Calculated properties

With LDA, we obtain for BiSnSbSe$_{4}$ (R3m) a volume per atom of 26.2 Å³ per atom.
With r²SCAN, we obtain for an atomically thin sheet of BaSb$_{2}$Te$_{4}$ a VBM depth below vacuum of 5.48 eV.
Calculations on Al$_{3}$InZn$_{2}$O$_{8}$ (Cm) with MACE-MPA-0 (machine-learned potential) (remark: without LO-TO splitting) yield a highest optical phonon frequency at Γ of 669 1/cm.
With PBE+D3(BJ), we obtain for indium monosulfide (R3m) a lowest Γ-point phonon frequency excluding acoustic modes (imaginary reported as negative) of 45.26 1/cm.
Experiment gives CdGeP2 (I-42d) a volume of 22.15 Å³/atom (diffraction). Calculations on chalcopyrite cadmium germanium phosphide (I$\bar{4}$2d) with PET-MAD-S 1.6+D3(BJ) (machine-learned potential) yield a volume per atom of 22.1 Å³ per atom.
With GGA-PBE, we obtain for GeSi$_{2}$ (Cm) (-0.8% [010] uniaxial strain) a lattice parameter along the a axis of 10.93 Å, a length of lattice vector b of 3.897 Å, a c-axis lattice parameter of 13.03 Å, a mass per unit volume of 3.082 g/cc, a mean nearest-neighbour (NN) spacing of 2.377 Å and a minimum first-shell distance around Ge of 2.403 Å.
With MACE-MPA-0+D3(BJ) (machine-learned potential), we obtain for AlInSc$_{2}$N$_{4}$ (P2/m) a bulk modulus B$_{0}$ of 228 GPa.
With r2SCAN+rVV10, we obtain for Mo$_{2}$WTaSe$_{8}$ (Cm) (+2.25% [010] uniaxial strain) (remark: doubtful) a density of states N(E) averaged over approximately E$_{F}$ ± 0.4 eV of 0.246 states/eV per atom.
Calculations on Ti$_{3}$ZnLa$_{2}$O$_{10}$ (I$\bar{4}$m2) (external pressure of 12 GPa) with PET-OMat-S (machine-learned potential) yield a volume per atom of 11.6 Å³ per atom.
With r²SCAN, we obtain for ordered HfGe$_{0.5}$Sn$_{0.5}$ (R3m) (remark: without LO-TO splitting) a highest optical phonon frequency at Γ of 216 1/cm.
As measured, CoGe (Ni3Sn4 type, C2/m) has a density of 8.24 g/cm³ (pycnometric). Calculations on CoGe (Pnma) with GGA-PBEsol yield a mass per unit volume of 8.611 g/cc, a mean nearest-neighbour (NN) spacing of 2.316 Å, a lattice parameter along the a axis of 5.363 Å, a length of lattice vector b of 3.134 Å, a c-axis lattice parameter of 6.038 Å and an average distance from the Co site to its 10 nearest neighbors of 2.551 Å.
In the lab, unstrained ZnSe (wurtzite, P63mc) shows a band gap of 2.8 eV (300 K, direct). With HSE06@PBE, we obtain for wurtzite zinc selenide (P6$_{3}$mc) (uniaxial [0001] strain of +1%, laterally clamped) a calculated energy band gap of 2.35 eV.
Calculations on ordered Hf$_{0.5}$Zr$_{0.5}$O$_{2}$ (Cmmm) (biaxially strained by +1.5% in the (001) plane) with GGA-PBE (remark: without LO-TO splitting) yield a highest optical phonon frequency at Γ of 737 1/cm.
Calculations on Mg3Zn2CdS3Se3 (P31m) (+2.4% uniaxial strain along [0001]) with HSE06@PBE yield a calculated energy band gap of 2.71 eV.
With LDA (VWN), we obtain for palladium antimonide (F$\bar{4}$3m) a density of states N(E) averaged over approximately E$_{F}$ ± 0.2 eV of 0.736 states/eV per atom.
With B3LYP, we obtain for ordered Sn$_{0.0625}$Si$_{0.4375}$Ge$_{0.5}$ (P$\bar{4}$m2) (strained +1.5% in shear between [001] and [100]) a calculated energy band gap of 1.45 eV.
Calculations on Sn$_{3}$GeSi$_{8}$ (Cm) (+2% [010] uniaxial strain) with HSEsol yield a calculated direct band gap of 0.267 eV.
With SevenNet-0 (machine-learned potential), we obtain for SnCuAg$_{2}$ (Pmm2) a ΔE$_{f}$ of 0.02 eV/atom.
When CaO (Fm-3m) is measured, the static permittivity is 11.8 (283 K, at 2 MHz). With GGA-PBE, we obtain for calcium oxide a static dielectric constant ε$_{0}$ of 16.3.
With vdW-DF-cx, we obtain for FeRuBi$_{2}$O$_{6}$ (R3) (remark: doubtful: it includes the strain energy of another functional's geometry) a ΔE$_{f}$ of -1.24 eV/atom.
With r²SCAN, we obtain for Co$_{2}$CsF$_{7}$ (Cmmm) a maximum atom-resolved spin moment of 3.140 μ_B.
Calculations on HfTa$_{5}$C$_{3}$Si$_{3}$ (Cm) with GGA-PBEsol yield a mass per unit volume of 11.96 g/cc, a mean nearest-neighbour (NN) spacing of 2.261 Å, a lattice parameter along the a axis of 19.79 Å, a length of lattice vector b of 3.134 Å, a c-axis lattice parameter of 5.535 Å and a lattice angle β of the conventional cell of 103.2 degrees.
With GGA-PBE, we obtain for ZrSi3O8 (P2/m) an average distance from the Zr site to its 6 nearest neighbors of 2.067 Å.
Calculations on zinc-blende SiGe (F-43m) with GGA-PBEsol yield a relative energy vs. the R$\bar{3}$m polymorph of 7.27 meV atom⁻¹.